Calculated properties

Calculations on SbTeF$_7$ (space group P1) with r2SCAN+rVV10 yield a density of 4.76 g/cm³, an energy above competing phases of 14 meV/atom and a cohesive energy of 3.64 eV/atom.
With r²SCAN, we obtain for Sr$_2$TeSe$_5$ (space group Cmm2) a volume of 27.2 Å³/atom.
Calculations on the (0001) face of Ga$_2$AsTe (space group P$\bar{3}$m1) with r2SCAN+rVV10 yield an ionization potential of 4.89 eV.
In the lab, Ba2OTe (P4/nmm) shows a volume of 31.49 Å³/atom (200 K, diffraction). With r2SCAN+rVV10, we obtain for Ba$_2$OTe (space group P4/nmm) a volume of 31.7 Å³/atom.
With r2SCAN+rVV10, we obtain for Na2Zn11S12 (space group P42/nmc) a formation energy of -1.00 eV/atom.
With r²SCAN, we obtain for ULuO$_4$ (space group P4/mmm) a bulk modulus of 216 GPa.
Calculations on PrIrGe (space group P4/nmm) (face: (0 0 1)) with r²SCAN yield a mean surface energy of the equilibrium shape of 0.85 J/m², a share of the equilibrium shape on its main form of face of 47 %, a flatness of the equilibrium shape of 2.17, an elongation of the equilibrium shape of 1, a sphericity of the equilibrium shape of 0.83 and a formation energy of a 5 nm particle of -0.692 eV per atom.
Calculations on the (110) face of BeMgSi$_2$N$_4$ (space group I$\bar{4}$) with r²SCAN yield a surface energy of 2.33 J/m2.
Calculations on Zr$_5$ThC$_4$N$_2$ (space group P2$_1$/m) with r²SCAN yield a volume of 13.7 Å³/atom.
Calculations on Ru$_3$TiHfMg (space group P3m1) with r²SCAN yield a shear modulus of 83 GPa and a Young's modulus of 217 GPa.
Calculations on the (110) surface of Ba2IrO6 (space group Fm-3m) with r²SCAN yield a surface energy of 0.43 J/m2.
With GGA-PBEsol, we obtain for Ir$_2$Ba$_2$CsSi$_7$ (space group Cmcm) a magnetic moment of 0.00 μB/atom.
Calculations on Mo$_3$VCuS$_8$ (space group P2$_1$/c) with r²SCAN yield a density of 4.76 g/cm³, an energy above competing phases of 35 meV/atom and a cohesive energy of 4.70 eV/atom.
With r²SCAN, we obtain for Ta$_9$Ti$_{11}$Ge$_6$C$_{16}$As$_2$ (space group R$\bar{3}$m) a formation energy of -0.74 eV/atom.
As measured, SnSe (Pnma) has a smallest direct gap of 1.06 eV (orthorhombic layered, single crystal, 300 K, spectroscopic ellipsometry) and a band gap of 0.9 eV (orthorhombic). Calculations on alpha-stannous selenide with HSE yield a calculated least direct gap of 1.30 eV and a calculated band gap with spin-orbit coupling of 1.01 eV.
Calculations on SnCoPa (space group F$\bar{4}$3m) with r2SCANh yield a volume of 21.5 Å³/atom.
Calculations on PbGe$_{12}$Si$_{11}$O$_{48}$ (space group C2) with HSE yield a calculated band gap with spin-orbit coupling of 4.68 eV.
Calculations on Ti$_2$GeSi$_3$ (space group Amm2) with r²SCAN yield a shear modulus of 105 GPa and a Young's modulus of 248 GPa.
Calculations on Zr$_9$Be$_8$PbSi$_8$Bi (space group P$\bar{3}$m1) with r²SCAN yield an elongation of the equilibrium shape of 1 and a share of the equilibrium shape on its main form of face of 94 %.
Calculations on Ti$_4$Sr$_3$Cs$_2$O$_{11}$F$_2$ (space group Fmm2) with r2SCAN+rVV10 yield a magnetic moment of 0.00 μB/atom.
Calculations on MgAs$_2$N$_4$ (space group R$\bar{3}$) with r²SCAN yield a bulk modulus of 153 GPa.
In the lab, Sr(NO3)2 (Pa-3) shows a volume of 13.29 Å³/atom (173 K, diffraction). Calculations on strontium dinitrate (space group Pa$\bar{3}$) with r²SCAN yield a volume of 13.0 Å³/atom.
Calculations on Nb$_2$TiBa$_2$LiCsO$_{10}$ (space group C2/m) with r²SCAN yield a share of the equilibrium shape on its main form of face of 83 %, a flatness of the equilibrium shape of 9.38 and an elongation of the equilibrium shape of 1.08.
With GGA-PBEsol, we obtain for Tc3Si (space group P42/n) a volume of 13.7 Å³/atom.